* rocksalt AlN, -1.5% biaxial strain in the (110) plane: CHGNet 0.3.0 (machine-learned potential) (remark: without LO-TO splitting) highest Γ-point phonon frequency 408 1/cm; vs experimental value: AlN (F-43m): highest zone-centre phonon 646 cm⁻¹ (film, infrared spectroscopic ellipsometry)
* trigonal YAl₄BN₆ (space group P3m1, No. 156): AM05 cell volume per atom 11 Å3/atom
* hexagonal Ti₁₂Zn₂TlSn (space group P6̄m2, No. 187): GGA-PBEsol (remark: without LO-TO splitting) highest Γ-point phonon frequency 272 1/cm
* CuAlTe₂, nanosheet, +6% uniaxial strain in its plane, at right angles to a shortest lattice vector: HSEsol ionization potential (IP) 5.1 eV
* NaAgB2H8 (space group P3m1): PET-OMAD-S (machine-learned potential) cell volume per atom 11 Å3/atom
* K2LiFeF6 (space group P-3m1): GGA-PBE cell volume per atom 15 Å3/atom
* ScFe4P2 (space group P42/mnm): GGA-PBE net magnetization 0.5 μB/atom
* tetragonal Fe₂CoZn (space group P4/mmm, No. 123): GGA-PBE theoretical density 8.172 g cm⁻³, mean nearest-neighbour distance 2.559 Å, a 3.619 Å, unit-cell parameter c 3.661 Å, average of the 12 shortest interatomic distances from the Zn site 2.569 Å
* orthorhombic TiTaCu₂ (space group Pmm2, No. 25): RPBE DOS within ~0.2 eV of E_F 0.732 states/eV per atom, mean magnitude of the group velocity on the Fermi surface 3.466 10⁵ m/s
* rhombohedral TiSn₃S₇Te (space group R3m, No. 160): PET-MAD-S 1.6 (machine-learned potential) compression modulus 46 GPa
* rhombohedral Al₃V₂As₃ (space group R32, No. 155), spins ferromagnetic: RPBE DOS within ~0.2 eV of E_F 0.568 states/eV per atom, spin polarization near E_F -21.32 %, maximum spin magnetic moment on a single atom 1.727 Bohr magnetons
* cinnabar-type HgSe, +1% biaxial strain in the (0001) plane: PBE+D3(BJ) cell volume per atom 26 Å3/atom; vs experimental value: unstrained HgSe (F-43m): volume 27.98 Å³/atom (diffraction)